Simulation summary

Task: estimate the HSE06@PBE result for monoclinic Ga2S3 in Cc.
Answer: calculated direct gap Eg,dir 2.600 eV
In the lab, Ga2S3 (Cc) shows a band gap of 3.4 eV.

Q: What does GGA-PBEsol give for a (100) thin film of FeCo₂Ni₂ (about 11 Å thick (on the ordered crystal's own axes))?
A: The unit cell dimension a is 2.460 Å, the unit-cell parameter b is 6.053 Å, the mean nearest-neighbor separation is 2.398 Å and the thickness between the outermost atoms is 9.664 Å.

Task: estimate the GGA-PBEsol result for an arsenic atom occupying a germanium lattice site in TaGe₂ in P3₂12, #153 (1 in 18).
Answer: density of electronic states g(E) within roughly 0.4 eV on either side of the Fermi level 0.327 states/eV per atom

Q: What does GGA-PBEsol give for Na₂CuTiS₄ in P-6m2, #187?
A: The density of electronic states g(E) within roughly 0.4 eV on either side of the Fermi level is 0.541 states/eV per atom, the polycrystalline shear modulus in the Voigt-Reuss-Hill approximation is 12.62 GPa, the polycrystalline Young's modulus (Hill) is 34.51 GPa, the elastic constant C11 is 85.49 GPa, the elastic constant C12 is 64.72 GPa and the elastic constant C13 is 23.05 GPa.

Q: What does PW91 give for the epsilon-CoSi(001) surface (6.6 Å film) (remark: doubtful: it includes the strain energy of another functional's geometry)?
A: The surface formation energy is 1.79 J/m2.

Task: estimate the GGA-PBEsol result for a (11-20) thin film of K₂PtC₂ (about 10 Å thick (on the ordered crystal's own axes), with Rb for the outermost K).
Answer: valence band maximum below the vacuum level 2.07 eV

Q: What does optB88-vdW give for K3AuSi3Ge in Pmn21?
A: The directionally averaged hole effective mass (harmonic mean) is 0.478 m_e.

Task: estimate the SevenNet-l3i5 (machine-learned potential) result for HfZr2N3 in I4/mmm (remark: without LO-TO splitting).
Answer: highest Γ-point phonon frequency 497 cm^-1

Q: What does MACE-MPA-0 (machine-learned potential) give for Al5PAs4 in R3m?
A: The polycrystalline shear modulus in the Voigt-Reuss-Hill approximation is 36.65 GPa, the polycrystalline Young's modulus (Hill) is 96.42 GPa, the elastic constant C11 is 144.4 GPa, the elastic constant C12 is 62.76 GPa, the elastic constant C13 is 53.74 GPa and the elastic constant C33 is 153.8 GPa.

Q: What does PBE0@PBE give for the ordered Al₀.₇₅Ga₀.₂₅P(010) surface in Cm, #8 (3.9 Å film)?
A: The calculated direct gap Eg,dir is 3.760 eV.

Task: estimate the WC result for a tin atom occupying a gallium lattice site in InGaAlP₃ in P3m1, #156 (1 in 4) (remark: doubtful).
Answer: calculated max. energy gap near EF 0.585 eV

Q: What does GGA-PBEsol give for KNaSe in F-43m, #216?
A: The atomic volume is 31.7 Å³ per atom.
In experiments on KNaSe (Pnma), the volume is 28.00 Å³/atom (diffraction).

Q: What does GGA-PBEsol give for a phosphorus atom occupying a sulfur lattice site in a sheet of In₆TeSe₃S₂ (1 in 6)?
A: The substitution energy is 1.93 eV.

Task: estimate the GGA-PBE result for neutral arsenic on the phosphorus site (site 2 of 3) in ordered AlP₀.₃₇₅As₀.₆₂₅ in Cm, #8 (32-atom cell, from the pure elements).
Answer: energy of formation 0.27 eV

Task: estimate the rev-vdW-DF2 result for the Nb₂RuPt(110) surface in P4/mmm, #123 (8.1 Å film).
Answer: workfunction 4.74 eV

Q: What does GGA-PBE give for the KCaCO₃F(11-20) surface in P-6m2, #187 (12.9 Å film)?
A: The mean nearest-neighbor separation is 1.782 Å, the geometric slab thickness excluding atomic radii is 12.37 Å and the minimum interatomic distance is 1.269 Å.

Task: estimate the r²SCAN result for neutral thallium on the nickel site in Ni₂TlS₂ in I4/mmm, #139 (25-atom cell).
Answer: density of electronic states g(E) within roughly 0.4 eV on either side of the Fermi level 0.753 states/eV per atom

Q: What does revPBE give for Ba₂SnPbHf₄O₁₂ in Pmm2, #25 (remark: doubtful: it includes the strain energy of another functional's geometry)?
A: The mixing energy relative to BaPbHf₂O₆ and BaSnHf₂O₆ in the Amm2 structure is -0.474 meV/atom.

Task: estimate the revTPSS result for a neutral zirconium-site vacancy (4-fold site) in ordered Hf₀.₂₅Zr₀.₅Ti₀.₂₅O₂ in I-4, #82 (24-atom cell, from the pure elements) (remark: doubtful: it includes the strain energy of another functional's geometry).
Answer: energy of formation 16.36 eV

Task: estimate the MACE-MPA-0 (machine-learned potential) result for SrZnOS in Cmcm, #63.
Answer: atomic volume 18.1 Å³ per atom

Q: What does GGA-PBE give for P substituting for O (next to 2 Ta) in Ba2ScTaO6 in Amm2 (1 in 18)?
A: The unit cell dimension a is 8.403 Å, the unit-cell parameter b is 6.019 Å, the c-axis lattice parameter is 6.003 Å, the average bond length at the dopant site (2 nearest neighbors) is 2.460 Å and the relative change in mean atomic volume is 4.472 %.

Task: estimate the GGA-PBEsol result for delafossite YCuO₂ in R-3m, #166.
Answer: unit cell dimension a 3.511 Å and c-axis lattice parameter 16.91 Å
As measured, it has a = 3.533, c = 17.136 Å (delafossite).

Q: What does PET-OMat-S+D3(BJ) (machine-learned potential) give for Cd substituting for Al in In5AlP5As in P3m1 (1 in 4)?
A: The substitution energy is 1.11 eV.

Q: What does r²SCAN give for a nitrogen atom occupying a carbon lattice site (site 2 of 2) in SnC in P6₃mc, #186 (6.25% N)?
A: The unit cell dimension a is 3.572 Å, the c-axis lattice parameter is 11.68 Å, the average bond length at the dopant site (4 nearest neighbors) is 2.204 Å and the relative change in mean atomic volume is 0.264 %.